Calculated properties

According to PBEsol, Hf3GeO (Cmcm) (-1.2% uniaxial strain along [100]) has a power reflection coefficient at 589 nm of 49.33 %, a refractive index at 589 nm of 3.143, an extinction coefficient k at 589 nm of 2.765, a refractive index at 193 nm of 1.812 and an extinction coefficient k at 193 nm of 1.871.
At the HSE06+D3(BJ) level, SrIn2O4 (C2/m) shows a calculated band gap of 2.23 eV. Experiment gives SrIn2O4 (tunnel structure, Pnma) a band gap of 3.6 eV.
According to vdW-DF-cx, monoclinic ZrTa2WC4 (C2/m, no. 12) has a near-Fermi-level density of states (DOS, window half-width ≈ 0.2 eV) of 0.377 states/eV per atom.
At the GAM level, tetragonal HfZr3Pt4Pd8 (I4/mmm, no. 139) shows an average volume per atom of 16.7 Å³/atom.
According to PBE+U, triclinic Rb4CdCo3F12 (P1, no. 1) has a maximum local spin moment of 2.790 μ_B.
At the SevenNet-0 (machine-learned potential) level, La4ZnPdN4 (Cmmm) shows a VRH shear modulus G of 35.51 GPa, a Young's modulus (Voigt–Reuss–Hill average) of 95.29 GPa, a Poisson's ratio from the Hill-averaged bulk and shear moduli of 0.342, a longitudinal sound velocity vl (polycrystalline) of 4.557 km/s, a vt (polycrystal) of 2.234 km/s and a Debye temperature from elastic constants of 283.6 K.
At the LDA level, Cs2SnF6 (Fm-3m) shows a Poisson's ratio from the Hill-averaged bulk and shear moduli of 0.353, a longitudinal sound velocity vl (polycrystalline) of 2.602 km/s, a vt (polycrystal) of 1.241 km/s and a Debye temperature from elastic constants of 156.2 K.
According to HSE06, rhombohedral SnPb4Se4Te (R3m, no. 160) has a calculated lowest direct bandgap of 0.621 eV. Experiment gives SnPb4Se4Te (alloy, Fm-3m) a band gap of 0.14 eV (300 K, handbook value).
According to r2SCAN+D3(BJ), tetragonal SbOBr (antimony oxybromide) (P4/nmm, no. 129) (+3% biaxial strain in the (001) plane) has an average volume per atom of 20.2 Å³/atom.
According to SevenNet-0 (machine-learned potential), orthorhombic Li2MgBr4 (Cmmm, no. 65) (+0.8% uniaxial strain along [010]) has an E_strain of 0.090 meV per atom and a uniaxial stress (tension positive) of 0.147 GPa.
According to SCAN+rVV10, orthorhombic WPtGe (Pnma, no. 62) (remark: doubtful: the cell's symmetry or starting geometry may have kept it from a lower structure) has a near-Fermi-level density of states (DOS, window half-width ≈ 0.4 eV) of 0.564 states/eV per atom.
According to r2SCAN+rVV10, orthorhombic Ta2Nb3Hg (Cmmm, no. 65) has a near-Fermi-level density of states (DOS, window half-width ≈ 0.2 eV) of 0.924 states/eV per atom.
At the HSE06 level, tetragonal Sc3Ta2N5O2 (I4/mmm, no. 139) (remark: doubtful: it includes the strain energy of another functional's geometry) shows a heat of formation of -1.68 eV/atom.
At the MACE-MPA-0 (machine-learned potential) level, tetragonal V2Mn4GeSi (P4/mmm, no. 123) (P4/mmm order with 33% unlike pairs) shows an energy difference ΔE with respect to the P4/mmm arrangement having 100% dissimilar-atom pairs of 91.91 meV per atom.
At the LDA level, hexagonal iron germanide shows an average volume per atom of 13.4 Å³/atom. As measured, FeGe (P213) has a volume of 12.89 Å³/atom (diffraction).
According to LDA, orthorhombic CO2 (carbon dioxide) (Pbcn, no. 60) (at 1.5 GPa) has a hole conductivity effective mass (directional harmonic mean) of 2.234 m_0.
At the r2SCAN level, tetragonal Cs2PtCl4IBr (I4mm, no. 107) shows a hole conductivity effective mass (directional harmonic mean) of 1.251 m_0.
At the HSE06+BSE level, triclinic C8H16N2O8S2 (P-1, no. 2) (-1% uniaxial strain along [001]) shows a binding energy of the first direct exciton of 2.920 eV.
According to PET-OMat-S (machine-learned potential), tetragonal Rb2NiH4 (I4/mmm, no. 139) has an average volume per atom of 20.1 Å³/atom.
At the HSE06 level, rhombohedral Cd6Co (R-3, no. 148) (remark: doubtful) shows a spin polarisation near the Fermi level of 2.81 %.
According to r2SCAN, tetragonal VW8 (I4/mmm, no. 139) (+3.6% shear strain between [100] and [001]) has a near-Fermi-level density of states (DOS, window half-width ≈ 0.2 eV) of 0.371 states/eV per atom, an E_strain of 8.587 meV per atom and a σ_shear of 4.905 GPa.
At the PBEsol level, cubic Rh4Co4Hg4Al3Ga (P-43m, no. 215) (at 6 GPa) shows a net spin moment of 0.04 Bohr magnetons per atom.
According to PBEsol, tetragonal Re3FeCo4 (I4/mmm, no. 139) has an average volume per atom of 11.7 Å³/atom.
At the PET-OMat-S (machine-learned potential) level, BaCu2P2 (I4/mmm) (+3.6% biaxial strain in the (100) plane) shows an average volume per atom of 20.3 Å³/atom.